Computed values

compound, symmetry, case, method, remark, result, experiment
MoInO₄, #109, -, r2SCAN, -, theoretical density 6.328 g/cm^3; mean nearest-neighbor separation 1.970 angstrom; cell parameter a 6.709 angstrom; lattice constant c 6.407 angstrom; average distance from In to its 6 nearest neighbors 2.153 angstrom, -
Al2B3N4As, Imm2, -, r2SCAN, -, theoretical smallest direct gap 0.820 eV, -
SrInGeH, #156, -, PBEsol on HSE06 bands with spin–orbit coupling, -, mean mobility of electrons over crystal directions at 300 K 210.4 cm2/V·s; 300 K electron mobility parallel to the basal plane 273.4 cm2/V·s; mobility of electrons parallel to the c axis at T = 300 K 84.35 cm2/V·s; hole mobility μh at 300 K (averaged over directions) 575.6 cm2/V·s; 300 K ab-plane hole mobility μh 795.2 cm2/V·s; c-axis hole mobility at 300 K 136.2 cm2/V·s, -
coesite (silicon dioxide), -, -, PBEsol, without LO-TO splitting, highest phonon wavenumber at q = 0 (without LO–TO splitting) 1195 cm⁻¹, SiO2 (P42/mnm): highest zone-centre phonon 966.2 cm⁻¹ (Raman)
Ba₂IrCu, #160, "+1.5% equibiaxial strain in (0001), other strain components zero", PET-OMAD-S (machine-learned potential), -, strain energy Es 4.064 meV atom⁻¹; average of the two in-plane principal stresses (tension taken as positive) 1.210 GPa, -
Mg6NiPtPd4, I4/mmm, -, optB86b-vdW, -, D(E) averaged from about 0.4 eV below to about 0.4 eV above EF 0.311 states/eV per atom; mixing enthalpy with respect to P4/mmm Mg₃PtPd₂ and P4/mmm Mg₃NiPd₂ -7.530 meV atom⁻¹, -
Sr₂MgAu, #160, -, PET-OMat-S (machine-learned potential), -, volume 37.6 A^3/atom, -
stibnite antimony(III) sulfide, -, +2% strain applied along the [001] axis, LDA, -, lowest optical-branch frequency at the BZ center (negative for an imaginary mode) 28.04 cm⁻¹, -
trigonal BaSi2, P-3m1, -2.25% biaxial strain in the (11-20) plane, r2SCAN, doubtful: two programs disagree under PBEsol, e-ph coupling constant 0.385, -
ZrSnPtTe₆, #8, -, rVV10, -, formation energy from the elements -0.38 eV atom⁻¹, -
LiInSe2, P-4m2, -, PET-MAD-S 1.6 (machine-learned potential), -, elastic constant C44 20.22 GPa; VRH Poisson's ratio 0.300; polycrystalline longitudinal sound velocity 3.603 km/s; transverse elastic wave velocity in the polycrystal 1.926 km/s; Debye temperature (elastic) 216.0 K, "LiInSe2 (Pna21): Debye temperature 265 K (calorimetric, adiabatic microcalorimetry from 2 K)"
MnRh2Al3, P4/mmm, -, PBEsol, -, theoretical bandgap 0.00 eV, -
ZrPtCuSn, #216, -, rev-vdW-DF2, doubtful: it includes the strain energy of another functional's geometry, formation energy from the elements -0.56 eV atom⁻¹, -
B4 zinc(II) oxide, -, -, r²SCAN+rVV10, -, volume 11.7 A^3/atom, "volume 11.90 Å³/atom (298 K, diffraction)"
Sr₃PdAs₄, #71, -1.2% biaxial strain parallel to (001), r2SCAN, -, lowest optical-branch frequency at the BZ center (negative for an imaginary mode) 51.80 cm⁻¹, -
NiZrO₃, #148, -, rigid-ion Morse (force field), without LO-TO splitting, highest phonon wavenumber at q = 0 (without LO–TO splitting) 789 cm⁻¹, -
Cs₂PoBrCl₅, #107, +1% biaxial strain parallel to (100), DD-r²SCANH, -, theoretical smallest direct gap 5.473 eV, -
ScLiGaAl, #47, -, r²SCAN+SOC, -, D(E) averaged from about 0.2 eV below to about 0.2 eV above EF 0.449 states/eV per atom; average vF 5.541 10⁵ m/s, -
ZrNi₆Al, #123, at a pressure of 4 GPa, WC, -, D(E) averaged from about 0.2 eV below to about 0.2 eV above EF 0.733 states/eV per atom, -
ordered BeSiP₀.₅Sb₁.₅, #5, -, HSE06, -, theoretical bandgap 1.07 eV, -
Ga4AlSb5, I-4, -, PET-OMAD-S (machine-learned potential), -, volume 28.6 A^3/atom, -
Pb2Fe2OS2F2, I4/mmm, "-3% biaxial strain in the (001) plane, other dimensions held", PBEsol, -, D(E) averaged from about 0.2 eV below to about 0.2 eV above EF 0.584 states/eV per atom; spin polarization near the Fermi level -14.57 %; maximum local spin moment 2.465 Bohr magnetons; strain energy Es 18.61 meV atom⁻¹; average of the two in-plane principal stresses (tension taken as positive) -5.920 GPa, -
Au₂Na₅Ag, #115, -, r2SCAN, -, D(E) averaged from about 0.4 eV below to about 0.4 eV above EF 0.271 states/eV per atom; Voigt–Reuss–Hill shear modulus 8.92 GPa; polycrystalline Young's modulus (Hill) 24.24 GPa; highest zone-center phonon frequency of the computed cell 205.4 cm⁻¹; VRH Poisson's ratio 0.359; polycrystalline longitudinal sound velocity 2.629 km/s, -
carbon, #166, +3.6% strain applied along the [0001] axis, r²SCAN+rVV10, -, volume 9.2 A^3/atom, unstrained C (Fd-3m): volume 5.67 Å³/atom (diffraction)
AuPS2, Cm, +1.6% uniaxial strain along [001], DD-RSH-CAM+SOC, -, theoretical smallest direct gap 1.120 eV, -
Sn₇STe₆, #166, -, SG4, -, theoretical bandgap 0.00 eV, -
Ti2PtAl3, R-3m, -, r2SCAN, -, formation energy from the elements -0.73 eV atom⁻¹, -
Ca₂MgSe₃, #164, -, SevenNet-0 (machine-learned potential), -, elastic constant C44 25.16 GPa; VRH Poisson's ratio 0.305; polycrystalline longitudinal sound velocity 4.661 km/s; transverse elastic wave velocity in the polycrystal 2.468 km/s; Debye temperature (elastic) 283.0 K, -
FeIr₇, #225, at a pressure of 20 GPa, HISS, not the ground state, magnetic moment per atom 0.61 μ_B/atom, -
Ge5SSe2Te2, Cm, -, r2SCAN, -, formation energy from the elements -0.11 eV atom⁻¹, -
InGa₅P₅Sb, #156, +1.2% biaxial strain parallel to (0001), GFN1-xTB (tight binding), without LO-TO splitting, highest phonon wavenumber at q = 0 (without LO–TO splitting) 360 cm⁻¹, -
Sr2Mg2PdPtSi4, C222, +1.5% biaxial strain in the (100) plane, LDA, -, D(E) averaged from about 0.2 eV below to about 0.2 eV above EF 0.314 states/eV per atom; strain energy Es 4.842 meV atom⁻¹; average of the two in-plane principal stresses (tension taken as positive) 2.737 GPa, -